Computed values

compound	symmetry	case	theory	V/N [Å^3/atom]	measured
Ni4Bi2S	P4/mmm	-	r2SCAN+rVV10	18.8	-
hexagonal nickel(II) telluride	-	-	r2SCAN meta-GGA	18.3	volume 18.15 Å³/atom (diffraction)
orthorhombic cadmium telluride	#61	-	HSE06+D3	33.7	CdTe (F-43m): volume 34.01 Å³/atom (diffraction)
CsCl-type ScAu	-	-	r2SCAN meta-GGA	19.4	volume 19.14 Å³/atom (diffraction)
monoclinic Bi2CuCoO6	#14	-	r2SCAN+U+rVV10	12.4	-
tetragonal AuTaSe	#129	-	r2SCAN+rVV10	18.9	-
orthorhombic W2Au3P6	#31	nonmagnetic calculation	r2SCAN+rVV10	16.1	-
monoclinic Ag2Cu2O2(SeO3)	#11	-	r2SCAN+rVV10	14.3	-
MgGa2GeO6	P21/c	-	r2SCAN meta-GGA	10.7	-
trigonal Al3C2N	#156	-	r2SCAN meta-GGA	11.1	-
TaFe2Rh	P3m1	-	r2SCAN meta-GGA	13.7	-
LiCu3Mn5O12	I212121	-	HSE06 hybrid DFT	9.9	-
tetragonal CaMn2GeN4	#121	-	r2SCAN+U	11.7	-
orthorhombic ZrPdB	#63	-	r2SCAN meta-GGA	13.7	-
Cs5ZrTiF13	P3m1	-	r2SCAN meta-GGA	23.2	-
tetragonal LiErO2	#141	-	r2SCAN meta-GGA	12.2	volume 12.53 Å³/atom (diffraction)
Zr2SiN4	P63/mmc	-	r2SCAN meta-GGA	11.1	-
Sr4Fe6PoO12Te	I4mm	-	r2SCAN meta-GGA	19.7	-
rhombohedral calcium magnesium oxide	#166	-	r2SCAN meta-GGA	11.5	-
triclinic HgGeMoBr6	#2	-	r2SCAN+rVV10	29.8	-
tetragonal strontium orthogermanate	#139	-	r2SCAN meta-GGA	13.0	-
monoclinic CaSmAlTiO6	#7	-	B3LYP	11.0	-
tetragonal NiMn2Sb2O10	#136	-	r2SCAN+U	10.4	-
NaVTcO5	C2/c	-	r2SCAN meta-GGA	12.7	-
trigonal Fe3CoGe2	#156	-	r2SCAN+rVV10	12.0	-
Ba2GeO3	Pm	-	r2SCAN meta-GGA	19.7	-
tetragonal Li6TiSi	#127	-	r2SCAN meta-GGA	19.5	-
orthorhombic YBiIn2O6	#26	-	r2SCAN+rVV10	13.2	-
tetragonal La5Fe2Nb2Si2N7	#139	-	r2SCAN meta-GGA	16.5	-
rhombohedral platinum(II) sulfide	#166	-	r2SCAN+rVV10	18.8	PtS (P42/mmc): volume 18.36 Å³/atom (diffraction)
cubic Fe2Al3Si	#227	-	r2SCAN meta-GGA	12.8	-
orthorhombic Mg2NiP2	#62	-	r2SCAN+rVV10	15.5	-